DFT results

Calculations on TaV$_{5}$Si$_{2}$ in P$\bar{4}$m2, tetragonal with MS1 yield an electronic density of states near the Fermi level (within about 0.4 eV) of 1.118 states/eV per atom and a ΔE$_{mix}$ vs. Pm$\bar{3}$n V$_{3}$Si and Pm$\bar{3}$n Ta$_{3}$Si of 27.29 meV per atom. Calculations on Ni-site Au in RuNiCu$_{8}$Al$_{2}$ in P3m1, trigonal (1 of 4 replaced) with vdW-DF3-opt1 yield an electronic density of states near the Fermi level (within about 0.4 eV) of 0.526 states/eV per atom. Calculations on Al-site Bi in D0c Pt$_{3}$Al (1 of 8 replaced) with hybrid DFT (HSE06) yield an electronic density of states near the Fermi level (within about 0.4 eV) of 0.403 states/eV per atom. Calculations on a neutral missing F atom in FeNbF$_{6}$ in Fm$\bar{3}$m, cubic (32 atoms per supercell) with DFT (r2SCAN) yield an electronic density of states near the Fermi level (within about 0.4 eV) of 0.262 states/eV per atom, a spin polarization ratio near the Fermi energy of -99.94 %, a net spin magnetisation per cell of 11 Bohr magnetons and a highest spin magnetic moment among all atomic sites of 3.683 Bohr magnetons. Calculations on Ru5Pt in P-62m with mBEEF yield an electronic density of states near the Fermi level (within about 0.4 eV) of 0.897 states/eV per atom. Calculations on Co$_{3}$Ni$_{2}$Si$_{10}$ in I4/mmm, tetragonal with DFT (PBEsol) yield an electronic density of states near the Fermi level (within about 0.4 eV) of 0.212 states/eV per atom, a polycrystalline shear modulus in the Voigt-Reuss-Hill approximation of 80.42 GPa, a Young's modulus E in the Hill approximation of 210.9 GPa, a C11 of 308.7 GPa, a C12 of 99.76 GPa and a C13 of 151.1 GPa. Calculations on La$_{3}$Rh$_{2}$Ag$_{2}$Ge$_{4}$ in Immm, orthorhombic with DFT (PBEsol) (remark: doubtful: it relaxed to a cell whose proportions differ from the given one's by over 8%) yield an electronic density of states near the Fermi level (within about 0.4 eV) of 0.605 states/eV per atom. With DFT (LDA), we obtain for a neutral missing Cu atom in Ni$_{2}$CuAl$_{3}$ in P2$_{1}$/m, monoclinic (24 atoms per supercell) an electronic density of states near the Fermi level (within about 0.4 eV) of 0.315 states/eV per atom. Calculations on O-site N in Li$_{3}$SrNb$_{4}$O$_{12}$ in Im$\bar{3}$, cubic (1 of 24 replaced) with DFT (r2SCAN) yield an electronic density of states near the Fermi level (within about 0.4 eV) of 0.111 states/eV per atom. Calculations on Nb substituting for Hf in ScHf2Co4Si4 in C2/m (1 in 6) with EV93 yield an electronic density of states near the Fermi level (within about 0.4 eV) of 0.633 states/eV per atom. With DFT (PBEsol), we obtain for Ag6SiGeTe8 in Pm an electronic density of states near the Fermi level (within about 0.4 eV) of 0.472 states/eV per atom and a ΔE$_{mix}$ vs. Pmn21 Ag$_{3}$SiTe$_{4}$ and Pmn21 Ag$_{3}$GeTe$_{4}$ of 0.241 meV per atom. Experiment gives Co2FeSi (Fm-3m) an ordered moment of 2.6 μB (L2_1 full Heusler, for Fe, 300 K, XMCD at L2). With DFT (PBEsol), we obtain for full-Heusler Co$_{2}$FeSi an electronic density of states near the Fermi level (within about 0.4 eV) of 1.129 states/eV per atom, a spin polarization ratio near the Fermi energy of -67.13 % and a highest spin magnetic moment among all atomic sites of 2.704 Bohr magnetons. Calculations on a neutral native La interstitial in LaZn$_{2}$Al$_{2}$ in I4/mmm, tetragonal (25 atoms per supercell) with EV93 yield an electronic density of states near the Fermi level (within about 0.4 eV) of 0.379 states/eV per atom. With DFT (PBEsol), we obtain for Te-site I in merenskyite (palladium ditelluride) (dopant: I, 16.7%) an electronic density of states near the Fermi level (within about 0.4 eV) of 0.542 states/eV per atom. Calculations on a neutral Cr-on-Al antisite (next to 8 Al, 2 Cr and 2 Ti) in TiCrAl6 in P4/mmm (32-atom cell) with DFT (r2SCAN) yield an electronic density of states near the Fermi level (within about 0.4 eV) of 0.433 states/eV per atom, a spin polarization ratio near the Fermi energy of -13.61 %, a net spin magnetisation per cell of 11.32 Bohr magnetons and a highest spin magnetic moment among all atomic sites of 2.854 Bohr magnetons. Calculations on Pd-site Cd (site 2 of 2) in NaPd$_{3}$Ge$_{2}$ in Imma, orthorhombic (1 of 18 replaced) with DFT (r2SCAN) yield an electronic density of states near the Fermi level (within about 0.4 eV) of 0.245 states/eV per atom. With DFT (r2SCAN), we obtain for ordered Hf$_{0.5}$Zr$_{0.5}$Ge in R$\bar{3}$m, rhombohedral an electronic density of states near the Fermi level (within about 0.4 eV) of 0.236 states/eV per atom. With hybrid DFT (HSE06), we obtain for LaPt$_{4}$CuGa$_{2}$ in R$\bar{3}$m, rhombohedral an electronic density of states near the Fermi level (within about 0.4 eV) of 0.344 states/eV per atom. Calculations on HfPtPd$_{2}$ in P4/mmm, tetragonal with DFT (PBEsol) (remark: doubtful: the average over energy may be far from the value at the Fermi level itself, and can even change the other way) yield an electronic density of states near the Fermi level (within about 0.4 eV) of 0.332 states/eV per atom. Calculations on a neutral missing Hf atom in HfNbMnCo in F$\bar{4}$3m, cubic (32 atoms per supercell) with DFT (PBEsol) yield an electronic density of states near the Fermi level (within about 0.4 eV) of 0.750 states/eV per atom, a spin polarization ratio near the Fermi energy of 16.38 %, a net spin magnetisation per cell of 4.926 Bohr magnetons and a highest spin magnetic moment among all atomic sites of 0.916 Bohr magnetons. With DFT (r2SCAN), we obtain for Ti-site Sn (7-fold site) in Ti$_{5}$Se$_{4}$ in I4/m, tetragonal (1 of 15 replaced) an electronic density of states near the Fermi level (within about 0.4 eV) of 0.654 states/eV per atom. Calculations on Sn$_{2}$Si$_{4}$GeC in Pm, monoclinic with DFT (r2SCAN) yield an electronic density of states near the Fermi level (within about 0.4 eV) of 0.108 states/eV per atom and a ΔE$_{mix}$ vs. Pm Sn$_{2}$Ge$_{5}$C and Pm Sn$_{2}$Si$_{5}$C of -8.434 meV per atom. With hybrid DFT (HSE06), we obtain for RhPd$_{8}$ in I4/mmm, tetragonal an electronic density of states near the Fermi level (within about 0.4 eV) of 1.252 states/eV per atom. With MS2, we obtain for PdSe2 in Pa-3 an electronic density of states near the Fermi level (within about 0.4 eV) of 0.568 states/eV per atom.